First-principles data

## orthorhombic silicon(IV) sulfide (Ibam), ε_[100] = +3%, uniaxial
r2SCAN+D3(BJ) results
remark: without LO-TO splitting
top optical phonon: 625 cm-1
measured: unstrained SiS2 (bulk chain structure of edge-sharing tetrahedra, Ibam): highest zone-centre phonon = 630 cm⁻¹ (Raman)

## CoV2C (R3m), in the unit cell of V2IrC
PET-OMat-S (machine-learned potential) results
lowest optical phonon at the zone centre (negative if imaginary): 89.07 cm⁻¹

## Al2Cu2ZrY (P-6m2), in the unit cell of YZrCu2Ga2
DFT-HSE06 results
computed band gap: 0.00 eV

## AlWO4 (Cmmm), +2% equibiaxial strain in (001)
PET-OMAD-S (machine-learned potential) results
volume: 10.2 Å³/atom
measured: unstrained AlWO4 (C2/m): volume = 9.78 Å³/atom (diffraction)